{"compound": "InCuNa2P2(001) surface", "space_group": "P-4m2", "system": "21.3 Å film", "method": "DFT-LDA", "vacuum work function [eV]": 2.51}
{"compound": "Zr2Ta3", "space_group": "R-3m", "system": "(0001) surface, 14.6 Å film", "method": "DFT (PBEsol)", "average nearest-neighbor distance [angstrom]": 2.762, "distance between the top and bottom atomic planes of the slab [angstrom]": 13.46, "minimum interatomic distance [angstrom]": 2.662}
{"compound": "antifluorite Mg2Sn", "space_group": "Fm-3m", "system": "neutral Mg interstitial, 24-atom cell", "method": "DFT (PBEsol)", "electronic density of states near the Fermi level (within about 0.4 eV) [states/eV per atom]": 0.190}
{"compound": "Pt4MgLi", "space_group": "P-6", "system": "neutral magnesium on the platinum site (Mg_Pt) (next to 2 Li, 2 Mg and 8 Pt), 36-atom cell, from the pure elements", "method": "PET-OMAD-S (machine-learned potential)", "ΔE_f [eV]": -0.61}
{"compound": "In2AsSb", "space_group": "P3m1", "system": "neutral indium self-interstitial (In_i), 36-atom cell, from the pure elements", "method": "DFT-LDA", "remark": "doubtful: it includes the strain energy of another functional's geometry", "ΔE_f [eV]": 0.89}
{"compound": "ZnMgO2", "space_group": "P3m1", "method": "DFT (PBEsol)", "theoretical widest band gap in the vicinity of the Fermi level [eV]": 1.727, "theoretical ε(lowest unoccupied) − ε(highest occupied) [eV]": 1.727, "measured": "ZnMgO2 (alloy, P63mc): band gap 4.5 eV (film)"}
{"compound": "fct PtCo(110) surface", "system": "7.5 Å film", "method": "DFT (PBE)", "remark": "doubtful: it includes the strain energy of another functional's geometry", "surface energy per unit area [J/m^2]": 2.34}
{"compound": "InSi2VO8", "space_group": "I-4m2", "system": "neutral missing silicon atom (Va_Si) (site 1 of 2), 36-atom cell", "method": "PBE+U", "total magnetization of the cell [Bohr magnetons]": 4, "maximum local spin moment [Bohr magnetons]": 1.158}
{"compound": "Si3Ge5", "space_group": "P-43m", "system": "Ga substituting for Si, 8.33% Ga", "method": "DFT (PBE)", "theoretical ε(lowest unoccupied) − ε(highest occupied) [eV]": 0.000}
{"compound": "Ga2AlAs3(11-20) surface", "space_group": "P3m1", "system": "10.0 Å film", "method": "r2SCAN meta-GGA", "average nearest-neighbor distance [angstrom]": 2.437, "distance between the top and bottom atomic planes of the slab [angstrom]": 8.480, "minimum interatomic distance [angstrom]": 2.416}
{"compound": "InAg3", "space_group": "P-3m1", "method": "DFT-LDA", "electronic density of states near the Fermi level (within about 0.2 eV) [states/eV per atom]": 0.284, "mean Fermi velocity ⟨v_F⟩ [10⁵ m/s]": 11.04}
{"compound": "Sn2S3Se", "space_group": "P2_1/m", "method": "DFT-LDA", "theoretical minimum vertical band gap [eV]": 0.838}
{"compound": "fcc Ru(111) surface", "system": "6.5 Å film", "method": "DFT (PBE)", "electronic density of states near the Fermi level (within about 0.2 eV) [states/eV per atom]": 0.952}
{"compound": "Al2NbTi3C2", "space_group": "P3m1", "system": "fluorine-for-carbon substitution (F_C) (next to 3 Nb and 3 Ti), 1 in 8", "method": "r2SCAN+SOC", "remark": "doubtful: it includes the strain energy of another functional's geometry", "substitutional energy [eV]": -0.30}
{"compound": "Ni2YB2C", "space_group": "I4/mmm", "system": "manganese-for-nickel substitution (Mn_Ni), 25% Mn", "method": "MS2", "electronic density of states near the Fermi level (within about 0.4 eV) [states/eV per atom]": 0.372, "spin polarization near the Fermi level [%]": -24.88, "total magnetization of the cell [Bohr magnetons]": 1.472, "maximum local spin moment [Bohr magnetons]": 1.789}
{"compound": "AlIn5N6", "space_group": "P3m1", "method": "PW91", "theoretical ε(lowest unoccupied) − ε(highest occupied) [eV]": 0.068}
{"compound": "WTiCN", "space_group": "P3m1", "method": "DFT (PBEsol)", "electronic density of states near the Fermi level (within about 0.4 eV) [states/eV per atom]": 0.410, "spin polarization near the Fermi level [%]": -3.10, "maximum local spin moment [Bohr magnetons]": 0.304}
{"compound": "Cs2TeBr3Cl3", "space_group": "Fmm2", "method": "PBE+D3(BJ)", "theoretical E_g [eV]": 2.13}
{"compound": "V4ScN5", "space_group": "P4/mmm", "system": "neutral missing vanadium atom (Va_V), 30-atom cell, from the pure elements", "method": "DFT (PBE)", "ΔE_f [eV]": 3.25}
{"compound": "L12 AuAg3", "method": "DFT-LDA", "remark": "doubtful: it includes the strain energy of another functional's geometry", "E_f [eV/atom]": 0.01}
{"compound": "Ni2Pd2PtFe(100) surface", "space_group": "C2", "system": "8.7 Å film", "method": "r2SCAN meta-GGA", "remark": "doubtful: it includes the strain energy of another functional's geometry", "surface energy per unit area [J/m^2]": 1.65}
{"compound": "Al4PtCoRu2(110) surface", "space_group": "P4/mmm", "system": "10.5 Å film", "method": "DFT (PBEsol)", "surface energy per unit area [J/m^2]": 2.20}
{"compound": "fluorite-type LuH2", "space_group": "Fm-3m", "method": "DFT (PBEsol)", "electronic density of states near the Fermi level (within about 0.2 eV) [states/eV per atom]": 0.196, "mean Fermi velocity ⟨v_F⟩ [10⁵ m/s]": 7.111}
{"compound": "C", "system": "2D sheet", "method": "DFT (PBE)", "vacuum work function [eV]": 4.25}
{"compound": "Ti2ZrPb3O9", "space_group": "Pm", "method": "DFT (PBE)", "theoretical widest band gap in the vicinity of the Fermi level [eV]": 2.223, "theoretical ε(lowest unoccupied) − ε(highest occupied) [eV]": 2.223}
{"compound": "Sb4SeTe5", "space_group": "Cm", "method": "DFT (PBE)", "remark": "doubtful: the gap is so narrow that the bands may be inverted", "reciprocal of the direction-averaged inverse hole effective mass [m_e]": 0.249}
{"compound": "Ga3InCu4O8", "space_group": "P-3m1", "method": "r2SCAN meta-GGA", "theoretical widest band gap in the vicinity of the Fermi level [eV]": 0.927, "theoretical ε(lowest unoccupied) − ε(highest occupied) [eV]": 0.927}
{"compound": "Mo2Nb2S5Se3", "space_group": "P3m1", "method": "PBE+D2", "remark": "doubtful", "electronic density of states near the Fermi level (within about 0.4 eV) [states/eV per atom]": 0.382}
{"compound": "GaAl3O6", "space_group": "R3", "system": "mercury-for-gallium substitution (Hg_Ga), 1 in 4", "method": "revPBE", "total magnetization of the cell [Bohr magnetons]": 1, "maximum local spin moment [Bohr magnetons]": 0.149}
{"compound": "HfMoN2O2", "space_group": "C2/m", "system": "(001) surface, 13.0 Å film", "method": "r2SCAN meta-GGA", "IP [eV]": 7.30}
{"compound": "B2 YAu", "space_group": "Pm-3m", "system": "(110) surface, 5.1 Å film", "method": "revPBE", "electronic density of states near the Fermi level (within about 0.2 eV) [states/eV per atom]": 0.971}
{"compound": "GeTe", "system": "2D sheet", "method": "HSE06 hybrid DFT", "electron affinity χ [eV]": 3.27}